First-principles data

Compound & Symmetry & System & Method & Remark & Result & measured \\
\hline
Fe6ZnGe & P2/m & - & LDA & - & ΔEf 0.06 eV/atom & - \\
Cs2SnPbCl6 & P4/mmm, no. 123 & +2% isotropic strain within the (001) plane & optB88-vdW & - & atomic volume 36.5 Å^3/atom & - \\
CuPbAlAs2 & Pmmm & - & PBE & - & a-axis length 3.611 angstrom; unit cell dimension b 5.150 angstrom; c-axis lattice parameter 7.158 angstrom; theoretical density 5.583 g/cm³; average nearest-neighbor distance 2.653 angstrom & - \\
MgNi2O3 & P-3m1, no. 164 & -3% isotropic strain within the (0001) plane & PBEsol & - & lowest optical phonon frequency at Γ (imaginary shown as negative) 166.9 cm⁻¹ & - \\
Cu3Si & Fm-3m & - & PBEsol & - & ΔEf -0.06 eV/atom & Cu3Si (phase not stated): formation enthalpy = -13.6 kJ/mol \\
TiO2-II & - & uniaxial strain ∥ [001]: +0.5% & PBEsol & - & ΔE vs. the undeformed cell 0.191 meV per atom; applied uniaxial stress (σ > 0 for tension) 1.327 GPa & - \\
NiAs-type MnSe & P63/mmc, no. 194 & +2% isotropic strain within the (0001) plane & r2SCAN & - & total magnetic moment per atom 0.00 μB per atom & - \\
TiSiO4 & Cmmm, no. 65 & -1.5% isotropic strain within the (001) plane & PET-MAD-S 1.6+D3(BJ) (machine-learned potential) & - & atomic volume 8.8 Å^3/atom & - \\
WMoSe3Te & - & atomically thin sheet & r2SCAN & doubtful & ionization potential (IP) 5.49 eV & - \\
fluorite ZrO2 & - & - & r2SCAN & - & a-axis length 5.092 angstrom; theoretical density 6.199 g/cm³; average nearest-neighbor distance 2.205 angstrom & a = 5.07 Å (fluorite), density = 6.09 g/cm³ (cubic, theoretical (fully dense)) \\
CdZnSSe & P3m1 & -1.5% biaxial strain in the (11-20) plane & r2SCAN & - & computed energy gap 1.35 eV & Cd0.5Zn0.5S0.5Se0.5 (wurtzite, P63mc): band gap = 2.45 eV (film, 300 K, optical transmission) \\
GeSSe & Pc, no. 7 & - & PBEsol & - & theoretical density 4.052 g/cm³; average nearest-neighbor distance 2.285 angstrom; a-axis length 6.160 angstrom; unit cell dimension b 8.042 angstrom; c-axis lattice parameter 6.143 angstrom; β (conventional cell) 98.33 deg & GeSSe (α): density = 4 g/cm³ \\